Crystal & Space group & Method & Atomic volume [Å³/atom] & experiment \\
\hline
Cd2Au2S3 & P-6m2 & r²SCAN & 25.2 & - \\
MoPdAg2 & P21/m & r²SCAN & 16.3 & - \\
MnGaAlTe4 & Pmn21 & r2SCAN+rVV10 & 31.5 & - \\
VSbF8 & P1 & r2SCAN+rVV10 & 13.8 & - \\
TiV2Al & F-43m & r²SCAN & 15.2 & - \\
In2Se3 & R3m & r2SCAN+rVV10 & 27.3 & volume 27.25 Å³/atom (diffraction) \\
Ba3RhAs3 & Cmcm & r²SCAN & 30.4 & - \\
CrSi3 & Fddd & r²SCAN & 13.0 & - \\
La2NiMnO6 & R-3 & r2SCAN+U & 12.2 & - \\
NiScAlS4 & P4/nmm & r2SCAN+rVV10 & 17.4 & - \\
SrTiInSi2 & P21/m & r²SCAN & 22.0 & - \\
Ti3PtP2 & Pmn21 & r2SCAN+rVV10 & 14.5 & - \\
CrRuSi2 & P21 & r²SCAN & 12.7 & - \\
NiSe4 & C2/c & r2SCAN+rVV10 & 21.9 & - \\
ScB3S6 & P21/c & r2SCAN+rVV10 & 17.2 & - \\
Nb3In & P2/m & r²SCAN & 18.9 & Nb3In (Pm-3n): volume 18.64 Å³/atom (diffraction) \\